DFT results

Within MACE-MPA-0+D3(BJ) (machine-learned potential), the (010) surface of SmSeO3Cl in Pnma (7.1 Å film) is found to have a γ_surf of 0.52 J/m².
tetragonal Ag5MgCa in I-4m2 was studied in r2SCAN, where its ΔHf equals -0.21 eV atom⁻¹.
Lanthanum on the scandium site (La_Sc) in trigonal Ga3RhSc3Si2 in P31m (1 in every 9 substituted) was studied in r²SCAN+D3(BJ)-ATM, where its near-Fermi-level density of states (DOS, window half-width ≈ 0.4 eV) equals 0.309 states/eV per atom.
Within vdW-DF-C09, the (11-20) surface of Al2C in P63/mmc (9.3 Å film) is found to have a γ_surf of 2.00 J/m².
monoclinic La8Si7Ge in Cm was studied in r2SCAN, where its mean atomic volume equals 26.0 Å³/atom.
Lead on the silver site (Pb_Ag) in tetragonal AgKSe in P4/nmm (1 in every 8 substituted) was studied in PET-OMAD-S (machine-learned potential), where its substitutional energy equals 0.52 eV.
Within r2SCAN, Y substituting for Ba in rhombohedral BaBiO3 in R-3 (1 in 6) is found to have an a-axis lattice constant of 6.151 angstrom, a lattice constant c of 15.23 angstrom, an avg. dopant–NN distance (3 neighbors) of 2.242 angstrom and a change in cell volume per atom of 0.027 %.
Within HSE06, orthorhombic AlZnTi3(110) surface in Cmcm (film thickness 7.6 Å) (remark: doubtful: it includes the strain energy of another functional's geometry) is found to have a γ_surf of 2.08 J/m².
Platinum on the gold site (Pt_Au) (next to 9 Au and 3 Zn) in rhombohedral ZnAu3 in R-3m (3.7% Pt substitution) was studied in r2SCAN, where its lattice constant c equals 26.78 angstrom, its avg. dopant–NN distance (12 neighbors) equals 2.855 angstrom and its change in cell volume per atom equals -0.329 %.
Within PBEsol, monoclinic HgCd3Ge2Te8 in C2 is found to have a ΔHf of -0.16 eV atom⁻¹.
Within EAM (force field), Ni4ZrTi3 in I4/mmm (remark: doubtful) is found to have an isotropic shear modulus μ (Hill approximation) of 46.49 GPa, a Young's modulus (Voigt–Reuss–Hill average) of 125.0 GPa, a highest zone-center phonon frequency of the computed cell of 301.9 cm-1, a Poisson's ratio from the Hill-averaged bulk and shear moduli of 0.344, a longitudinal acoustic velocity (polycrystalline average) of 5.377 km/s and a polycrystalline transverse sound velocity of 2.623 km/s.
tetragonal Ru2LaGeSi(100) surface in I4mm (film thickness 8.5 Å) was studied in r²SCAN+SOC (remark: doubtful: it includes the strain energy of another functional's geometry), where its γ_surf equals 2.00 J/m².
tetragonal MnNa2SiSe4 in P-4 was studied in PBEsol, where its largest on-site spin moment equals 4.144 μB.
Within PBEsol, triclinic NiPd2 in P-1 is found to have a mean atomic volume of 13.3 Å³/atom.
Within PBEsol, orthorhombic CoFe4Mn3 in Pmm2 (remark: doubtful) is found to have a mean atomic volume of 10.0 Å³/atom.
tetragonal AlGa4Sb5(100) surface in I-4 (film thickness 9.7 Å) was studied in HISS, where its computed lowest direct band-gap energy E_dir equals 1.327 eV. In experiments on Al0.2Ga0.8Sb (alloy, F-43m), the band gap is 0.94 eV (300 K, cast ingot, p-type 8.6e17 to 2.8e18 cm-3, optical).
Within MACE-MPA-0 (machine-learned potential), Cu5Al2 in R-3m is found to have a ΔHf of -0.05 eV atom⁻¹.
antifluorite dilithium oxide was studied in AM05, where its mean atomic volume equals 8.1 Å³/atom. In experiments on it, the volume is 8.26 Å³/atom (diffraction).
monoclinic Al5Ga2InP8 in Pm was studied in WC, where its computed largest eigenvalue gap in the neighborhood of the Fermi level equals 1.453 eV and its computed occupied-unoccupied gap equals 1.453 eV.
Within HSE06, trigonal Bi2AcLi2Rb(11-20) surface in P-3m1 (film thickness 9.8 Å) is found to have a γ_surf of 0.50 J/m².
monoclinic V2AlTiC4(010) surface in C2/m (film thickness 7.4 Å) was studied in HSEsol, where its near-Fermi-level density of states (DOS, window half-width ≈ 0.2 eV) equals 0.245 states/eV per atom.
P substituting for O (site 1 of 9) in US2O9 in P-1 (1 in 18) was studied in PBEsol, where its a-axis lattice constant equals 6.710 angstrom, its lattice constant b equals 6.976 angstrom, its lattice constant c equals 8.334 angstrom, its d_avg (doped site to nearest atom) equals 2.061 angstrom and its change in cell volume per atom equals 5.108 %.
Within r²SCAN+D3(BJ), a (11-20)-oriented surface of rhombohedral CdCN2 (cadmium carbodiimide) in R-3m (film thickness 8.8 Å) is found to have an ionization potential (IP) of 5.09 eV.
Within PBEsol, monoclinic MnBiSe3 in P2_1/m is found to have a mean atomic volume of 23.0 Å³/atom.
Within r²SCAN+SOC, a neutral missing hafnium atom (V_Hf) in tetragonal RuHf2Ge2 in P4/mbm (supercell of 30 atoms) is found to have a near-Fermi-level density of states (DOS, window half-width ≈ 0.4 eV) of 0.451 states/eV per atom.
A neutral Si-on-Ge antisite in Sn2GeSi in I-42d (32-atom cell, from the pure elements) was studied in LDA (remark: doubtful: it includes the strain energy of another functional's geometry), where its defect formation energy equals 0.28 eV.
cubic Y4CaSrO8 in F-43m was studied in HSE06, where its calculated density equals 4.480 g/cm³, its mean nearest-neighbor separation equals 2.286 angstrom, its a-axis lattice constant equals 9.677 angstrom, its average distance from Sr to its 4 nearest neighbors equals 2.385 angstrom and its average distance from Ca to its 4 nearest neighbors equals 2.317 angstrom.
Within LDA, orthorhombic Ni9Fe2Mn in Cmmm is found to have a near-Fermi-level density of states (DOS, window half-width ≈ 0.4 eV) of 0.894 states/eV per atom, a near-EF spin polarization of -30.35 % and a largest on-site spin moment of 3.245 μB.
Within PET-MAD-S 1.6 (machine-learned potential), Hf3NbAl2 in P-3m1 is found to have a lowest q = 0 optical phonon frequency ν_opt (minus sign if imaginary) of 41.27 cm-1.
Neutral antisite iridium on the magnesium sublattice (Ir_Mg) in cubic Ir2FeMg in Fm-3m (supercell of 32 atoms) was studied in PBEsol, where its near-Fermi-level density of states (DOS, window half-width ≈ 0.4 eV) equals 0.639 states/eV per atom, its near-EF spin polarization equals 29.41 %, its total spin moment per cell equals 33.63 μB and its largest on-site spin moment equals 3.214 μB.
The (100) surface of SrZn2InGa in I4mm (4.4 Å film) was studied in r2SCAN, where its mean nearest-neighbor separation equals 2.696 angstrom, its separation of the film's two opposite outermost atomic planes equals 3.175 angstrom and its shortest interatomic distance d_min equals 2.482 angstrom.
The (10-10) surface of FePt5 in P-62m (16.5 Å film) was studied in r²SCAN+rVV10, where its net magnetization equals 0.90 μB/atom.